Simulation summary

ScGa3Al2N6 (P3m1)
functional: PET-OMAD-S (machine-learned potential)
wavenumber of the lowest-lying optical phonon at the Brillouin zone centre (negative if imaginary): 70.32 cm⁻¹

rubidium triiodoplumbate (Cmcm)
functional: DFT (PBEsol)
wavenumber of the lowest-lying optical phonon at the Brillouin zone centre (negative if imaginary): 19.33 cm⁻¹
mean electronic dielectric constant ε_∞: 5.192
directionally averaged long-wavelength refractive index: 2.279
lab value: RbPbI3 (Pnma): electronic permittivity 4.82 (film, refractive index from interference)

Ba2SmPaO6 (Fm-3m)
functional: MACE-MPA-0 (machine-learned potential)
wavenumber of the lowest-lying optical phonon at the Brillouin zone centre (negative if imaginary): -152.4 cm⁻¹

In2GeSiO7 (Cm)
functional: SevenNet-0 (machine-learned potential)
wavenumber of the lowest-lying optical phonon at the Brillouin zone centre (negative if imaginary): 93.94 cm⁻¹

ReNiP (F-43m)
functional: MACE-MPA-0 (machine-learned potential)
wavenumber of the lowest-lying optical phonon at the Brillouin zone centre (negative if imaginary): 43.71 cm⁻¹

hexagonal-diamond germanium (P63/mmc), (0001) in-plane biaxial strain of +2.4%
functional: LAK
wavenumber of the lowest-lying optical phonon at the Brillouin zone centre (negative if imaginary): 62.49 cm⁻¹

RuTiCN (P63mc)
functional: MACE-MPA-0 (machine-learned potential)
wavenumber of the lowest-lying optical phonon at the Brillouin zone centre (negative if imaginary): 51.72 cm⁻¹

HfTiC2 (Cmmm)
functional: PET-MAD-S 1.6 (machine-learned potential)
wavenumber of the lowest-lying optical phonon at the Brillouin zone centre (negative if imaginary): -302.1 cm⁻¹

Ru4GeP (P4mm)
functional: PET-OMat-S (machine-learned potential)
wavenumber of the lowest-lying optical phonon at the Brillouin zone centre (negative if imaginary): 107.6 cm⁻¹

zinc silicon nitride (R3m), -2.25% strain applied along the [11-20] axis
functional: DFT (PBEsol)
wavenumber of the lowest-lying optical phonon at the Brillouin zone centre (negative if imaginary): 156.8 cm⁻¹

hcp elemental ruthenium (P63/mmc)
functional: GFN1-xTB (tight binding)
wavenumber of the lowest-lying optical phonon at the Brillouin zone centre (negative if imaginary): 157.9 cm⁻¹

TlAlPAs (R3m)
functional: PET-OMat-S (machine-learned potential)
wavenumber of the lowest-lying optical phonon at the Brillouin zone centre (negative if imaginary): 27.95 cm⁻¹

MgZnSe2 (P3m1)
functional: SevenNet-l3i5 (machine-learned potential)
wavenumber of the lowest-lying optical phonon at the Brillouin zone centre (negative if imaginary): 38.82 cm⁻¹

WSSe, sheet, +1% biaxial strain in its plane
functional: PET-OMat-S+D3(BJ) (machine-learned potential)
wavenumber of the lowest-lying optical phonon at the Brillouin zone centre (negative if imaginary): 197.8 cm⁻¹

hafnium(IV) silicate (F-43m), -3.6% uniaxial deformation along [111], cell otherwise fixed
functional: DFT (PBEsol)
wavenumber of the lowest-lying optical phonon at the Brillouin zone centre (negative if imaginary): -109.1 cm⁻¹
mean electronic dielectric constant ε_∞: 2.241
lab value: unstrained HfSiO4 (phase not stated): electronic permittivity 3.8

LaIn2N3 (P-3m1)
functional: DFT (PBE)
wavenumber of the lowest-lying optical phonon at the Brillouin zone centre (negative if imaginary): 68.03 cm⁻¹

Sc3C2I (P-3m1)
functional: r2SCAN meta-GGA
wavenumber of the lowest-lying optical phonon at the Brillouin zone centre (negative if imaginary): 69.31 cm⁻¹

WSnS3Se (P3m1)
functional: PBE+D3(BJ)
wavenumber of the lowest-lying optical phonon at the Brillouin zone centre (negative if imaginary): 30.82 cm⁻¹

BaPbSn2O6 (Amm2), (001) in-plane biaxial strain of -0.5%
functional: DFT (PBEsol)
wavenumber of the lowest-lying optical phonon at the Brillouin zone centre (negative if imaginary): -31.11 cm⁻¹

MgPt2 (Fd-3m), at the lattice parameters of NaPt2
functional: DFT (PBE)
wavenumber of the lowest-lying optical phonon at the Brillouin zone centre (negative if imaginary): -37.07 cm⁻¹

Li3In2Bi2 (C2/m)
functional: PET-MAD-S 1.6 (machine-learned potential)
wavenumber of the lowest-lying optical phonon at the Brillouin zone centre (negative if imaginary): 26.94 cm⁻¹

YGa2AlN4 (P-42m)
functional: PET-OMat-S (machine-learned potential)
wavenumber of the lowest-lying optical phonon at the Brillouin zone centre (negative if imaginary): 163.7 cm⁻¹

Cs2GeI6 (Fm-3m)
functional: PW91
wavenumber of the lowest-lying optical phonon at the Brillouin zone centre (negative if imaginary): 23.78 cm⁻¹

rock-salt niobium(IV) carbide (Fm-3m), (001) in-plane biaxial strain of -0.8%
functional: PET-OMat-S (machine-learned potential)
wavenumber of the lowest-lying optical phonon at the Brillouin zone centre (negative if imaginary): 467.5 cm⁻¹